When BN (F-43m) is measured, the electronic permittivity is 4.5 and the refractive index is 2.12 (cubic). When BN (hexagonal layered (hBN), P63/mmc) is measured, the size of the birefringence is 0.9 (single crystal, at 250 nm, optically negative, imaging spectroscopic ellipsometry). According to DFT-LDA, zinc-blende boron nitride has an average high-frequency dielectric constant of 4.529, a static refractive index n(0) averaged over directions of 2.128 and a n_e − n_o of 0.000.
At the EV93 level, Al2GaInSb4 in P-4m2, no. 115 (remark: doubtful) shows an average high-frequency dielectric constant of 13.15 and a static refractive index n(0) averaged over directions of 3.627.
At the r2SCAN meta-GGA level, Ta3NaK2O9 in P-3m1, no. 164 shows an average high-frequency dielectric constant of 4.828, a static refractive index n(0) averaged over directions of 2.197 and a n_e − n_o of -0.003.
At the r2SCAN+D3(BJ)-ATM level, ScNa3Cl6 in R-3, no. 148 shows an average high-frequency dielectric constant of 2.705, a static refractive index n(0) averaged over directions of 1.645 and a n_e − n_o of 0.038.